Formula	Symmetry	System	Functional	Remark	Result	measured
Sn2Ge2SSe3	Pm	-	rev-vdW-DF2	-	harmonic average of the effective mass of holes over crystal directions 0.314 m0	-
CsAu2Cl3	Cmcm	-	PBE	-	CBM effective mass 0.66 m0	-
D022 niobium trialuminide	I4/mmm	under +0.75% shear between [110] and [001]	PBEsol	-	mean nearest-neighbor separation 2.702 angstrom; minimum first-shell distance around Al 2.701 angstrom; longest Al–X distance (X = first-shell neighbor) 2.879 angstrom	-
KLaAu4O8	I-4	-1% equibiaxial strain in (001)	PBEsol	-	strain component in the direction normal to (001) 0.699 %	-
Ta3Ni2Si	Fd-3m	at 2.5 GPa	PBE	-	calculated E_gap 0.00 eV	-
RbGaSiO4	P63	-	PBE	doubtful	harmonic average of the effective mass of holes over crystal directions 2.622 m0	-
ZnSnO2	P4/nmm	at 4 GPa	rev-vdW-DF2	-	volume per atom 16.1 Å³/atom	-
Fe3Co3Si2	R3m	-3% equibiaxial strain in (0001)	PBEsol	-	maximum site-projected spin moment 2.632 μB; strain energy per atom 33.50 meV per atom; mean in-plane stress σ_∥ (positive = tensile) -16.59 GPa	-
Li4Ag2ZnGe	R3m	+1.5% uniaxial strain along [0001], other dimensions held	PBE	-	N(E) within ~0.2 eV of E_F 0.264 states/eV per atom	-
TiSiO4 (titanium orthosilicate)	Cmmm	-	LDA	-	CBM effective mass 0.83 m0	-
Ag2CuAl	P3m1	-	PBE	-	crystallographic density D_x 8.001 g/cm³; mean nearest-neighbor separation 2.668 angstrom; length of lattice vector a 2.876 angstrom; lattice parameter c 8.872 angstrom; mean distance between the aluminum site and the 12 closest atoms 2.775 angstrom	-
B20 cobalt monosilicide	-	-	GFN1-xTB (tight binding)	-	volume per atom 11.5 Å³/atom	-
Mo2Pt4NiSi5	Pm	[001] axis strained uniaxially by +2%	r2SCAN	-	volume per atom 14.8 Å³/atom	-
Ni3SO6	R3	constrained to the Ni3SeO6 lattice	HSEsol	-	maximum site-projected spin moment 1.703 μB	-
ScMnCo	Imma	-	r2SCAN	not the ground state	N(E) within ~0.2 eV of E_F 0.797 states/eV per atom; spin polarisation of the electronic states near the Fermi level -22.26 %; maximum site-projected spin moment 1.887 μB	-
ScInSi2O7	C2	under biaxial strain of +2% in the (001) plane, other dimensions fixed	PBEsol	-	calculated E_g^dir 3.321 eV	-
BN	Fmm2	-1% uniaxial strain along [010]	HSE06@PBE	-	calculated E_g^dir 5.914 eV	BN (hexagonal layered, P63/mmc): smallest direct gap = 6.36 eV (film, 300 K, photocurrent excitation spectroscopy)
Pb2SnNb3O9	P-3m1	uniaxial [11-20] strain of +2%, laterally clamped	vdW-DF-cx	-	calculated E_gap 0.00 eV	-
Cu2NiSe3	P-6m2	at 6 GPa	PBE	-	length of lattice vector a 3.913 angstrom; lattice parameter c 16.81 angstrom; crystallographic density D_x 6.296 g/cm³; mean nearest-neighbor separation 2.315 angstrom; minimum first-shell distance around Se 2.259 angstrom; longest Se–X distance (X = first-shell neighbor) 2.423 angstrom	-
Al2CS	R3m	-	PET-MAD-S 1.6 (machine-learned potential)	-	bulk modulus K 98 GPa	-
Ca2HfVO6	P4/mmm	-	PBE	doubtful: it includes the strain energy of another functional's geometry	formation energy -2.94 eV atom⁻¹	-
Ag3CuNi2Sn2	Pm	-	r2SCAN	-	volume per atom 15.9 Å³/atom	-
Ga4AsN3	Cm	-	LDA	-	volume per atom 13.7 Å³/atom	-
CdB4Ge	Pmmm	-	PBEsol	-	volume per atom 10.5 Å³/atom	-
NiVO3F2	Cmcm	-	PBE+U	-	maximum site-projected spin moment 1.870 μB	-
ordered Cd2Ge0.5Si0.5O4	P3m1	-	AM05	-	formation energy -1.52 eV atom⁻¹	-
Pt2Pd2GeSi3	Pm	-2.4% uniaxial strain along [100]	SCAN	-	N(E) within ~0.2 eV of E_F 0.258 states/eV per atom	-
NiCo2Al2	P3m1	-	LDA	doubtful	magnetic moment per atom 0.21 Bohr magnetons per atom	-
ordered CaZr0.5Ti0.5O3	P4mm	-	PBEsol	-	energy difference ΔE with respect to the P4/mmm phase -66.38 meV per atom	-
ordered PbZr0.5Ti0.5O3	P4/mmm	at 12 GPa	PBE	doubtful	CBM effective mass 0.74 m0	-
ilmenite cadmium metastannate	R-3	+3% equibiaxial strain in (10-10)	HSE06@PBE	-	calculated E_g^dir 2.490 eV	unstrained CdSnO3 (ilmenite, R-3): band gap = 3.07 eV
P	Cmce	-	PBEsol+D3(BJ)	-	calculated E_gap 0.00 eV	band gap = 0.33 eV (black phosphorus (orthorhombic), 4.4 K, scanning tunneling spectroscopy)